HfZrN(1 0 0) surface (Pmn2₁, no. 31), 8.2 Å thick layer by r2SCAN => work function φ 3.16 eV
WCrSi₄ (Cmmm, no. 65) by PET-OMat-S (machine-learned potential) => V/N 12.9 Å^3/atom
AuAgAl(112̄0) surface (R3m, no. 160), 4.4 Å thick layer by RPBE => density of states within about 0.2 eV of the Fermi energy 0.529 states/eV per atom
BiSbSeTe₂, Si dopant on a Sb site in a sheet, 1 of 4 replaced by PBEsol (remark: doubtful) => energy of substitution 0.92 eV
Al₂InGa₃Sb₆(101̄0) surface (P31m, no. 157), 19.7 Å thick layer by PBEsol => surface energy 0.52 J/m^2
LaY₃N₄ (Pm3̄m, no. 221) by optB88-vdW (remark: doubtful: it includes the strain energy of another functional's geometry) => formation energy referenced to the Fm3̄m phases of LaN and YN 81.96 meV per atom
IrO2 (P42/mnm), (100) surface, 6.8 Å film by r2SCAN+D3(BJ) => density of states within about 0.2 eV of the Fermi energy 0.715 states/eV per atom
MgCdF4 (Cmmm) by PBEsol => heat of formation -2.83 eV atom⁻¹
Pd2Si (P31m), Ge substituting for Si (site 2 of 2), 1 in 9 by RPBE (remark: doubtful: it includes the strain energy of another functional's geometry) => energy of substitution 0.80 eV
ZrGa₂(0 1 0) surface (Cmmm, no. 65), 13.0 Å thick layer by PET-OMat-S (machine-learned potential) => surface energy 1.18 J/m^2
Ga12Te9SeS2 (P31m) by PBE+D3(BJ) => calculated E_gap 0.40 eV
Si3C2 (R-3m), neutral F interstitial, 40-atom cell by LDA => density of states within about 0.4 eV of the Fermi energy 0.099 states/eV per atom
WSSe (Imm2) by PBE+D3(BJ) => V/N 18.7 Å^3/atom
Mg2CdZnTe4 (P3m1), neutral Cd vacancy, 32-atom cell, from the pure elements by PBEsol (remark: doubtful) => defect formation enthalpy ΔH_f 2.47 eV
HfTiB₄ (P6/mmm, no. 191), neutral missing B atom, 24-atom supercell by PBEsol => density of states within about 0.4 eV of the Fermi energy 0.250 states/eV per atom
Th₂CoAu₃ (P6̄m2, no. 187) by PBEsol => density of states within about 0.4 eV of the Fermi energy 1.035 states/eV per atom, near-E_F spin polarization -28.32 %, maximum local spin moment 1.103 μB
Cd₂SiO₄(0 1 0) surface (Pbam, no. 55), 9.7 Å thick layer by PBE => mean nearest-neighbor separation 1.929 Å, slab thickness between the outermost nuclei 8.040 Å, closest atom–atom distance 1.744 Å
Hf₃TiC₂N₂ (R3m, no. 160) by r2SCAN => density of states within about 0.4 eV of the Fermi energy 0.249 states/eV per atom
TiNbO₄(1 0 0) surface (Cmmm, no. 65), 10.0 Å thick layer by MACE-MPA-0 (machine-learned potential) => surface energy 0.64 J/m^2
Na₂CoGaO₄(0 1 0) surface (C2/m, no. 12), 5.9 Å thick layer by r2SCAN+rVV10 => surface energy 1.85 J/m^2
ZrHf₃O₈ (C222, no. 21) by LDA => calculated E_gap 4.08 eV
Mg₄InSb (R3̄m, no. 166), neutral interstitial N, 24-atom supercell by PBEsol => maximum host-atom displacement 2.056 Å
CaPtGa(0 1 0) surface (Pnma, no. 62), 8.8 Å thick layer by PET-OMat-S (machine-learned potential) => surface energy 0.87 J/m^2
Se (Pm3̄m, no. 221) by PBEsol => density of states within about 0.4 eV of the Fermi energy 0.504 states/eV per atom
sphalerite (ZnS), (1 1 0) surface, 15.4 Å thick layer by LDA => electron affinity χ 4.09 eV; vs experiment: electron affinity 3.8 eV ((110) face, photoemission ionisation energy minus band gap)
InTe (R3m, no. 160), ultrathin sheet, 3 ML by HSE06@PBE (remark: doubtful) => ionization potential (IP) 5.01 eV
Hg₃SSeBr₂ (C2, no. 5) by MACE-MPA-0 (machine-learned potential) => heat of formation -0.42 eV atom⁻¹
CsRbSnI₆ (F4̄3m, no. 216) by PBEsol => unit cell dimension a 11.51 Å
NbAs(1 0 0) surface (I4₁md, no. 109), 3.4 Å thick layer by rev-vdW-DF2 => work function φ 5.03 eV
KNaTe(0 0 1) surface (Pnma, no. 62), 9.2 Å thick layer by PBEsol => electron affinity χ 1.64 eV
SnPb₂GeSi₈ (Cm, no. 8) by PBE => formation energy referenced to the Cm phases of Sn₃GeSi₈ and Pb₃GeSi₈ 2.789 meV per atom
NbWSi₄(1 0 0) surface (Cmmm, no. 65), 6.9 Å thick layer by PBEsol => work function φ 4.27 eV